According to MACE-MPA-0 (machine-learned potential), AgRbLi₂Te₂ (silver rubidium lithium telluride) (space group P4mm, tetragonal) (remark: without LO-TO splitting) has a top zone-centre optical mode of 395 cm-1.
According to SevenNet-0 (machine-learned potential), NaBe4As2P (space group C2/m) (remark: without LO-TO splitting) has a top zone-centre optical mode of 555 cm-1.
According to MACE-MPA-0 (machine-learned potential), CoPdNi₃ intermetallic (space group Imm2, orthorhombic) (remark: without LO-TO splitting) has a top zone-centre optical mode of 236 cm-1.
According to PBEsol, AuGaSTe (space group Cc) (remark: without LO-TO splitting) has a top zone-centre optical mode of 367 cm-1.
At the SevenNet-0 (machine-learned potential) level, InAl₄N₂P₃ (space group R3m, rhombohedral) (remark: without LO-TO splitting) shows a top zone-centre optical mode of 676 cm-1.
According to PBEsol, C₁₂H₃₀I₄N₂ (space group C2/m, monoclinic) (P = 6 GPa) (remark: without LO-TO splitting) has a top zone-centre optical mode of 3103 cm-1. In the lab, C12H30I4N2 (C2/m) at ambient pressure shows a highest zone-centre phonon of 3011 cm⁻¹ (ATR infrared).
At the MACE-MPA-0 (machine-learned potential) level, ThTlAuSe3 (space group Cmcm) (remark: without LO-TO splitting) shows a top zone-centre optical mode of 177 cm-1.
According to MACE-MPA-0 (machine-learned potential), SrCuO₂ (strontium copper oxide) (space group Cmmm, orthorhombic) (remark: without LO-TO splitting) has a top zone-centre optical mode of 534 cm-1. As measured, SrCuO2 (Cmcm) has a highest zone-centre phonon of 580 cm⁻¹ (single crystal, polarized far-infrared reflectivity fit).
At the PBEsol level, ZnInGaSe₂Te₂ (space group C2, monoclinic) (remark: without LO-TO splitting) shows a top zone-centre optical mode of 234 cm-1.
At the PBEsol level, NaBSe₂ (space group I4̄2d, tetragonal) (remark: without LO-TO splitting) shows a top zone-centre optical mode of 603 cm-1.
At the PBEsol level, Mg₃Sc₄Al intermetallic (space group P4/mmm, tetragonal) (remark: without LO-TO splitting) shows a top zone-centre optical mode of 275 cm-1.
At the PET-OMAD-S (machine-learned potential) level, WAlSe₄ (tungsten aluminum selenide) (space group Pmmm, orthorhombic) (remark: without LO-TO splitting) shows a top zone-centre optical mode of 343 cm-1.
At the LDA level, K₂AgBr₇ (potassium silver bromide) (space group I4/mmm, tetragonal) (remark: without LO-TO splitting) shows a top zone-centre optical mode of 258 cm-1.
At the rVV10 level, NbMn2O6 (space group C2/m) (remark: without LO-TO splitting) shows a top zone-centre optical mode of 611 cm-1.
At the MACE-MPA-0 (machine-learned potential) level, EuZnGa2 (space group Cmcm) (remark: without LO-TO splitting) shows a top zone-centre optical mode of 187 cm-1.
According to r2SCAN, LiHg2GaTe4 (space group I-4) (remark: without LO-TO splitting) has a top zone-centre optical mode of 333 cm-1.
According to SevenNet-0 (machine-learned potential), Fe₃Se₃S (space group R3̄m, rhombohedral) (remark: without LO-TO splitting) has a top zone-centre optical mode of 268 cm-1.
At the r2SCAN level, VMnCoNi intermetallic (space group Pmmm, orthorhombic) (remark: doubtful: it relaxed to a cell whose proportions differ from the given one's by over 8%; without LO-TO splitting) shows a top zone-centre optical mode of 304 cm-1.
According to PBEsol, Cu2HgIn2Se5 (space group Cm) (remark: without LO-TO splitting) has a top zone-centre optical mode of 220 cm-1.
According to rVV10, C₁₄H₁₀Al₂Cl₄O₄ (space group P1̄, triclinic) (remark: without LO-TO splitting) has a top zone-centre optical mode of 3130 cm-1.
According to PBEsol, Mo2Al3 (space group I4/mmm) (remark: without LO-TO splitting) has a top zone-centre optical mode of 348 cm-1.
At the MACE-MPA-0 (machine-learned potential) level, MgIrRuFeC (space group Pmmm, orthorhombic) (remark: not the ground state; without LO-TO splitting) shows a top zone-centre optical mode of 546 cm-1.
At the r2SCAN+D3(BJ)-ATM level, Ca6SO2Br6 (space group P-31m) (remark: without LO-TO splitting) shows a top zone-centre optical mode of 340 cm-1.
At the HSE06 level, Sc₃GeN (space group Pm3̄m, cubic) (remark: without LO-TO splitting) shows a top zone-centre optical mode of 549 cm-1.